Computed values

Br$_3$Ca$_2$PSn (P4/mmm, no. 123)
functional: r²SCAN
unit-cell edge length a: 5.941 Å
length of lattice vector c: 5.867 Å
crystallographic density D$_x$: 3.765 g cm⁻³
mean nearest-neighbour distance: 2.939 Å
shortest Br–neighbor distance in the first coordination shell: 2.934 Å
first-shell Br bond distance (max.): 2.971 Å

HfCoSi2 (Pmmm)
functional: GGA-PBEsol
unit-cell edge length a: 3.746 Å
b-axis lattice constant: 3.770 Å
length of lattice vector c: 3.864 Å
crystallographic density D$_x$: 8.935 g cm⁻³
mean nearest-neighbour distance: 2.657 Å

HfN$_2$Sr (P4/nmm, no. 129), P = 20 GPa
functional: r²SCAN
unit-cell edge length a: 3.872 Å
length of lattice vector c: 7.805 Å
crystallographic density D$_x$: 8.346 g cm⁻³
mean nearest-neighbour distance: 2.083 Å
mean bond length between the Hf site and its 5 nearest neighbours: 2.050 Å

WMo3S8 (Pmm2)
functional: r²SCAN+D3(BJ)
unit-cell edge length a: 3.169 Å
b-axis lattice constant: 12.34 Å
length of lattice vector c: 5.490 Å
crystallographic density D$_x$: 5.634 g cm⁻³
mean nearest-neighbour distance: 2.400 Å
shortest W–neighbor distance in the first coordination shell: 2.397 Å

TaN (P63/mmc), -3% biaxial strain in the (0001) plane
functional: r²SCAN
unit-cell edge length a: 2.820 Å
length of lattice vector c: 5.967 Å
crystallographic density D$_x$: 15.76 g cm⁻³
mean nearest-neighbour distance: 2.208 Å
shortest N–neighbor distance in the first coordination shell: 2.208 Å
first-shell N bond distance (max.): 2.208 Å
experiment: unstrained TaN (P63/mmc): a = 3.048, c = 4.918 Å (diffraction); unstrained TaN (hexagonal): density = 14.36 g/cm³ (X-ray density)

Sc2Ti5Ni21 (P-3m1)
functional: GGA-PBE
unit-cell edge length a: 5.133 Å
length of lattice vector c: 14.64 Å

Cu$_3$Se$_2$Te (P3m1, no. 156), +2% (0001) biaxial strain
functional: GGA-PBEsol
unit-cell edge length a: 4.048 Å
length of lattice vector c: 17.69 Å
crystallographic density D$_x$: 6.299 g cm⁻³
mean nearest-neighbour distance: 2.444 Å
shortest Cu–neighbor distance in the first coordination shell: 2.372 Å
first-shell Cu bond distance (max.): 2.754 Å

AlAs$_2$In$_2$P (Cm, no. 8), [010] axis strained uniaxially by +0.8%
functional: LDA
unit-cell edge length a: 13.59 Å
b-axis lattice constant: 4.152 Å
length of lattice vector c: 5.786 Å
crystallographic density D$_x$: 4.912 g cm⁻³
mean nearest-neighbour distance: 2.440 Å
shortest Al–neighbor distance in the first coordination shell: 2.344 Å